Computed values

Tl3ErBi2S6 (space group C2/m) by r2SCAN+rVV10 -> volume 26.3 Å³ per atom
CsICl$_3$ (space group I4/mmm) by r2SCAN with spin–orbit coupling -> valence spin splitting 0.00 meV, valence spin splitting coefficient α 0.00 eV Å, conduction spin splitting 0.00 meV, conduction spin splitting coefficient α 0.00 eV Å
Dy2Pt7In16 (space group Cmmm) by r2SCAN meta-GGA -> reflectance (450 nm) 58 %, reflectance (550 nm) 59 %, reflectance (633 nm) 57 %, reflectance (650 nm) 56 %
Sr2ErPaS6 (space group P2_1/c, No. 14) by r2SCAN+rVV10 shifted to the HSE06 gap -> refractive index at 589 nm (at 12° from a) 2.50, refractive index at 589 nm (at 46° from c) 2.52, refractive index at 589 nm (along b) 2.53
hcp Y (space group P6$_3$/mmc) by r2SCAN meta-GGA -> wavelength (dip in reflectance) 680 nm, reflectance (dip in reflectance) 48 %
K$_2$PtI$_6$ (space group P4/mnc) by HSE06 hybrid DFT -> calculated least direct gap 1.48 eV, calculated band gap with spin-orbit coupling 1.08 eV, calculated least direct gap with spin-orbit coupling 1.10 eV [experiment: band gap = 1.36 eV (powder), optical gap = 1.36 eV (powder)]
Sr$_2$PdZn$_3$Ge$_4$ (space group P$\bar{4}$m2) by r2SCAN meta-GGA -> electrons per atom (filled shells, Pd 4d) 9.4, band centre from the Fermi level (filled shells, Pd 4d) -3.17 eV, electrons per atom (filled shells, Zn 3d) 9.9, band centre from the Fermi level (filled shells, Zn 3d) -7.62 eV, electrons per atom (filled shells, Ge 4s) 1.7, band centre from the Fermi level (filled shells, Ge 4s) -8.46 eV
SrPd$_4$P$_6$ (space group C2/c) by r2SCAN meta-GGA -> volume 17.4 Å³ per atom
CuUSn$_2$S$_5$ (space group Cmc2$_1$) by r2SCAN+rVV10 -> energy of formation -0.87 eV per atom
RbK2VBr6 (space group R3, No. 146) by r2SCAN+U+rVV10 -> energy of formation -1.57 eV per atom
BaZnS$_2$ (space group Pnma) by r2SCAN+rVV10 -> electron mass (along b) 0.25 m_e, electron mass (along c) 0.91 m_e, electron mass (along a) 1.7 m_e
C11H9N3O (space group P-1) by r2SCAN+rVV10 -> electron mass (at 6° from [101]) 8.9 m_e, electron mass (at 25° from the normal to the bc plane) 15 m_e